1. Fe3CoPt4 (P4/mmm), (110) surface, 3.8 Å film: PBEsol surface energy γ 2.47 J m⁻²
2. monoclinic Al6PAs5 (Cm), (010)-oriented surface, film 18.0 angstroms in thickness: PBEsol electron affinity 4.53 eV
3. CuTaO3 (C2/m), S substituting for O (next to 1 Cu and 2 Ta), 8.33% S: PBEsol calculated largest energy gap near the Fermi level 1.415 eV, calculated highest occupied to lowest unoccupied eigenvalue gap 1.415 eV; vs expt.: undoped CuTaO3 (R-3c): band gap = 2.23 eV (powder, diffuse reflectance)
4. 1T-tantalum disulfide (P-3m1), nanosheet, number of layers: 1: r²SCAN+D3(BJ) cleavage energy 0.46 J m⁻²
5. In3AlAs4 (R-3m), Pb substituting for In (site 2 of 2), 1 in 12: BEEF-vdW (remark: doubtful: it includes the strain energy of another functional's geometry) energy of substitution 0.31 eV
6. HfMoN2 (Pnma), (100) surface, 13.6 Å film: HSE12s calculated band gap 0.00 eV
7. In5AlN4P2 (P3m1): PET-OMAD-S (machine-learned potential) ΔEf -0.08 eV per atom
8. tetragonal V2MoFe (P4/mmm), neutral vanadium on the iron site, 32 atoms per supercell, pure elements as reference: r²SCAN defect formation enthalpy ΔHf -0.41 eV
9. tetragonal PtAu4Ag4 (I4/mmm), (001)-oriented surface, film 6.2 angstroms in thickness: HSE06 workfunction 4.71 eV
10. MgCu5 (C2/m), (100) surface, 15.5 Å film: PET-OMAD-S (machine-learned potential) surface energy γ 1.85 J m⁻²
11. Au8Ag3Al2 (Cmmm): LDA calculated band gap 0.00 eV
12. monoclinic ordered InSe0.75S0.25 (Pm): sX-LDA calculated largest energy gap near the Fermi level 0.900 eV, calculated highest occupied to lowest unoccupied eigenvalue gap 0.900 eV
13. cubic ScNbCo4 (F-43m), O_{i}^0 defect, 24 atoms per supercell, pure elements as reference: LDA (remark: doubtful: it includes the strain energy of another functional's geometry) defect formation enthalpy ΔHf -2.69 eV
14. C14 HfFe2 (P63/mmc): r²SCAN+rVV10 (remark: doubtful: it includes the strain energy of another functional's geometry) ΔEf -0.25 eV per atom
15. cubic Mg3Gd (Fm-3m): r²SCAN (remark: not the ground state) volume 24.7 Å³ per atom; vs expt.: volume = 24.41 Å³/atom (diffraction)
16. Cu2Al, (001) surface slab, thickness ~11 Å, Ag replacing the outermost Al atoms: PBEsol near-Fermi-level density of states (DOS, window half-width ≈ 0.2 eV) 0.323 states/eV per atom